Simulation summary

LiRhSn4 [I4/mcm] by r2SCAN => lowest plasma frequency of any direction 2.26 eV, highest plasma frequency of any direction 4.55 eV, root-mean-square Fermi velocity 6.44 10⁵ m/s, resistivity times mean free path 33.9 10⁻¹⁶ Ω m², resistivity times mean free path, along the best axis 19.1 10⁻¹⁶ Ω m², resistivity times mean free path, along the worst axis 55.4 10⁻¹⁶ Ω m²
Li$_{2}$AlO$_{2}$F [#164], gap: G0W0 by the Bethe-Salpeter equation (on r2SCAN's bands, from G0W0's gap) => calculated photon energy of the first bright exciton (counted from G0W0's gap) 9.59 eV
Li$_{2}$InSbS$_{4}$ [#13] by r2SCAN => calculated band gap 0.47 eV
BaSi(BO3)2 [R-3] by HSE06 => static permittivity 9.4
C49 ZrSi$_{2}$, wavelength: 633, thickness: 10 by PBEsol => yellowness b* 1, chroma C* 1, share of sunlight that a flat surface absorbs 45 %, transmittance of daylight through a film 10 nm thick 16 %, width of the hyperbolic range of photon energy 0.00 eV, contrast of the reflectance between polarisations at 633 nm 3 points
SnI$_{4}$ [#215] by r2SCAN+rVV10 => energy of formation -0.37 eV/atom; vs measured: SnI4 (Pa-3): formation enthalpy = -215.3 kJ/mol (298.15 K)
GeH3F [Cmc21] by r2SCAN+rVV10 => net moment 0.00 μB/atom
CuNbTe$_{2}$ [#11] by r2SCAN+rVV10 => energy of formation -0.41 eV/atom
Na3LuTiO5 [C2/m] by HSE06, of the electrons alone, at long wavelengths => birefringence 0.230, refractive index 1.865
PaO(IO$_{4}$) [#4] by r2SCAN => energy of formation -2.03 eV/atom
Li$_{2}$CdF$_{4}$ [#65] by r2SCAN (remark: without LO-TO splitting) => top optical phonon 507 cm-1
LiCrTeSe [#160] by r2SCAN+rVV10 => density 5.30 g/cm³, energy above competing phases 36 meV/atom, cohesive energy 3.54 eV/atom
ScOF [#74] by HSE06 => volume 14.0 Å³/atom; vs measured: ScOF (P21/c): volume = 11.46 Å³/atom (diffraction)
NaCaPd$_{2}$H$_{4}$ [#123] by r2SCAN => phonon-limited resistivity at 300 K along the best direction in r2SCAN 4.40 μΩ cm, ratio of the highest to the lowest resistivity by direction in r2SCAN 4.23, phonon-limited resistivity at 77 K by Ziman's formula in r2SCAN 0.53 μΩ cm, rise of the phonon-limited resistivity with temperature at 300 K 0.64 % per K, Drude lifetime of the electrons at 300 K in r2SCAN 26.7 fs, plasma energy in r2SCAN 5.57 eV
Tc2O7 [Pbca] by r2SCAN+rVV10 with independent particles and HSE06's gap => electronic permittivity by independent particles 4.88, Abbe number 16.1, spread of the onset of absorption between polarisations 0.21 eV, absorption coefficient at 589 nm 0.00 per μm
PdP$_{2}$Br$_{6}$ [#148] by rev-vdW-DF2 => energy of formation -0.23 eV/atom
LaPd$_{5}$Al$_{2}$ [#139] by r2SCAN => volume 16.5 Å³/atom
ScSn [#141] by r2SCAN, from the optical spectrum => plasma energy of the free electrons 2.48 eV
Lu$_{2}$W$_{3}$O$_{12}$ [#60] by r2SCAN => static permittivity 6.2
BAsO4 [P2/c] by r2SCAN => electronic permittivity 3.02, lowest optical vibration 84 cm⁻¹, highest vibration at Γ, with the longitudinal shift 1151 cm⁻¹, width of negative permittivity between 770 and 1250 cm⁻¹ 155 cm⁻¹
Sm3SbO7 [Amm2] by r2SCAN => hydrostatic piezoelectric coefficient 23.5 pC/N, least principal strain coefficient in a field along the polar axis -11.2 pC/N, largest piezoelectric shear coefficient 41.1 pC/N, largest coupling of a shear thickness vibration 27.5 %
BaTl$_{2}$H$_{2}$ [#164] by HSE06 with spin-orbit coupling => band gap by HSE06 with spin-orbit coupling 0.12 eV, topological band gap by HSE06 0.00 eV
TiCoAl$_{5}$ [#123] by r2SCAN => resistivity at 300 K of a square wire 8 nm wide in r2SCAN 22.8 μΩ cm
LiHoAl$_{2}$ [#225] by r2SCAN => density 4.74 g/cm³, energy above competing phases 195 meV/atom, states at Fermi level 0.26 per eV per atom